{"formula": "OsNiCl6", "sg": "#5", "xc": "LDA", "calculated band-gap energy [eV]": 0.00}
{"formula": "AlB2-type NbB2", "sg": "P6/mmm", "case": "-2.4% biaxial strain in the (0001) plane", "lab value": "unstrained NbB2 (P6/mmm): band gap = 0 eV (a metal, no gap)", "xc": "GGA-PBEsol", "calculated band-gap energy [eV]": 0.00}
{"formula": "VTaMoC3", "sg": "P3m1", "xc": "LDA (VWN)", "calculated band-gap energy [eV]": 0.00}
{"formula": "Cd2SSe", "sg": "#156", "xc": "GW (G0W0@LDA)", "calculated band-gap energy [eV]": 1.19}